Calculated properties

Stillinger-Weber (force field) gives Cd2Hg2S3Te [Pm, No. 6] an elastic Debye temperature of 225.3 K.
PET-OMat-S (machine-learned potential) gives In4N2PSb [P3m1] (on the lattice of In4N2PAs) (remark: without LO-TO splitting) a top optical phonon of 495 cm⁻¹.
WC predicts that CsNaTe [P-6m2] has a hole mass (harmonic mean over directions) of 0.668 m_e.
r²SCAN gives Mn2CoGe [F-43m] (remark: doubtful: the run may have ended in a false, metastable or unconverged electronic or spin state) a lattice constant a of 5.951 Å, a density of 7.610 g/cm³ and a mean distance to the nearest neighbour of 2.577 Å. In the lab, it shows a = 5.8 Å (polycrystal, powder XRD).